| Crystal | Space group | System | Theory | Remark | Result | experiment |
|---|---|---|---|---|---|---|
| Li2TaPO6 | R3 | - | GGA-PBEsol | - | volume 8.9 Å³/atom | - |
| B2 TiAu | Pm-3m | - | GGA-PBEsol | - | volume 16.7 Å³/atom | volume 17.23 Å³/atom (diffraction) |
| ordered Na0.5Li0.5Ta0.5Nb0.5O3 | #146 | - | HSEsol | - | computed band gap 4.64 eV | - |
| hcp Zn | P63/mmc | +2.25% biaxial strain in the (11-20) plane | GGA-PBEsol | without LO-TO splitting | highest zone-center phonon frequency 141 cm-1 | unstrained Zn (hcp, P63/mmc): highest zone-centre phonon 4.57 THz, or 152 cm⁻¹ (80 K, Γ3+ mode) |
| ordered SrHf0.5Ti0.5O3 | #87 | - | GGA-PBE | doubtful | hole mass (harmonic mean over directions) 1.690 m_e | - |
| MoCo2 | Fd-3m | +1.5% uniaxial strain along [001] | DFT-LDA | doubtful | energy relative to the unstrained cell 2.500 meV/atom; uniaxial stress, positive in tension 4.778 GPa | - |
| L12 PdAu3 | Pm-3m | - | PET-OMat-S (machine-learned potential) | - | volume 17.2 Å³/atom | - |
| HfN | F-43m | -2.4% biaxial strain in the (001) plane | PET-MAD-S 1.6 (machine-learned potential) | - | energy relative to the unstrained cell 12.81 meV/atom; mean in-plane stress, positive in tension -5.957 GPa | - |
| NbLi2SbSe6 | #148 | - | GGA-PBEsol | - | volume 21.8 Å³/atom | - |
| Ge3Si | P3m1 | -1% uniaxial strain along [0001] | GGA-PBEsol | - | mean transverse strain 0.146 % | - |
| OsSbS | #14 | +4.5% uniaxial strain along [100] | HSE06@PBE | - | computed smallest direct gap 1.804 eV | unstrained OsSbS (P21/c): band gap 1.2 eV (thermal gap, from data above 700 K, resistivity vs temperature) |
| Bi2Se | #141 | - | PET-MAD-S 1.6 (machine-learned potential) | - | volume 32.1 Å³/atom | - |
| ordered Ga0.75Al0.25N | #215 | - | SevenNet-0+D3(BJ) (machine-learned potential) | - | volume 11.2 Å³/atom | - |
| cubic CsPbBr3 | Pm-3m | +0.8% uniaxial strain along [111] | GGA-PBE | - | volume 43.4 Å³/atom | unstrained CsPbBr3 (Pm-3m): volume 40.45 Å³/atom (diffraction) |
| ordered SnS0.25Se1.75 | #156 | - | rev-vdW-DF2 | - | lattice constant a 3.843 Å; lattice constant c 24.25 Å; density 5.673 g/cm³; mean distance to the nearest neighbour 2.724 Å | - |
| Ni2PdPtGe4 | #6 | - | rSCAN | doubtful: it includes the strain energy of another functional's geometry | formation energy -0.34 eV/atom | - |
| ordered Cd0.25Hg0.25Mg0.5Se | #25 | +1.5% shear strain between [010] and [100] | PET-OMAD-S (machine-learned potential) | - | energy relative to the unstrained cell 0.160 meV/atom; shear stress 0.122 GPa | - |
| NiZr2 | #140 | at 3 GPa | PET-MAD-S 1.6 (machine-learned potential) | - | volume 18.0 Å³/atom | NiZr2 (I4/mcm) at ambient pressure: volume 18.32 Å³/atom (diffraction) |
| H2SnMoO6 | R-3 | - | GGA-PBE | - | formation energy -1.24 eV/atom | - |
| Cu2Al2SbPCl2 | C2 | -0.8% biaxial strain in the (100) plane | HSE | - | computed band gap 1.97 eV | - |
| Co4Fe | #139 | -1% uniaxial strain along [100] | GGA-PBEsol | - | density of states within about 0.2 eV of the Fermi level 0.962 states/eV per atom; spin polarisation near the Fermi level -58.17 %; largest spin moment on one atom 2.416 μB; energy relative to the unstrained cell 1.087 meV/atom; uniaxial stress, positive in tension -3.321 GPa | - |
| δ-tungsten mononitride | #187 | +1% biaxial strain in the (0001) plane | GGA-PBE | - | density of states within about 0.2 eV of the Fermi level 0.530 states/eV per atom; mean Fermi velocity 6.843 10⁵ m/s; mean in-plane stress, positive in tension 5.875 GPa | - |
| Ga4N2PAs | #44 | - | DFT-LDA | - | formation energy 0.39 eV/atom | - |
| CuTaS2 | #186 | +3% biaxial strain in the (0001) plane | GGA-PBE | - | lattice constant a 3.477 Å; lattice constant c 13.08 Å; density 7.481 g/cm³; mean distance to the nearest neighbour 2.324 Å; shortest distance from S to its first shell of neighbours 2.212 Å; longest distance from S to its first shell of neighbours 2.552 Å | - |